Calculated properties

| Crystal | Symmetry | experiment | Theory | Remark | Cell volume per atom [Å³/atom] |
|---|---|---|---|---|---|
| cubic BAs | F-43m, #216 | volume = 13.63 Å³/atom (diffraction) | optB88-vdW | - | 14.0 |
| rhombohedral SnHf3S8 | R-3m, #166 | - | DFT-r2SCAN | doubtful | 23.3 |
| ZnP2 | Pna21 | ZnP2 (P41212): volume = 19.99 Å³/atom (diffraction) | DFT-HSE06 | - | 20.0 |
| tetragonal PoSe | P4/mmm, #123 | - | WC | - | 29.8 |
| Ta4Cu3 | P6/mmm | - | DFT-HSE06 | - | 15.3 |
| monoclinic AuK5Cl4 | C2/m, #12 | - | DFT-r2SCAN | - | 32.3 |
| NiPdSn8 | C222 | - | PET-OMat-S (machine-learned potential) | - | 24.2 |
| Ca3Bi2Sb | P63/mcm | - | DFT-r2SCAN | - | 34.1 |
| orthorhombic ScLa2 | Immm, #71 | - | DFT-PBEsol | - | 30.1 |
| hexagonal AlCu3Ca2 | P63/mmc, #194 | - | PET-MAD-S 1.6 (machine-learned potential) | - | 18.1 |
| tetragonal ordered Cs0.5Rb0.5CdAs | P4mm, #99 | - | DFT-HSE06 | - | 31.3 |
| Ba3SrO8 | Fmmm | - | DFT-r2SCAN | - | 17.4 |
| LiAlSe2 | P-4m2 | - | PET-MAD-S 1.6 (machine-learned potential) | - | 22.9 |
| D019 Ti3Sn | P63/mmc | - | DFT-PBEsol | - | 17.4 |
| monoclinic Pd2IrCo3Y8 | Pm, #6 | - | DFT-r2SCAN | - | 22.0 |
| hexagonal Hf6GeAs2 | P-62m, #189 | - | DFT-PBEsol | - | 18.7 |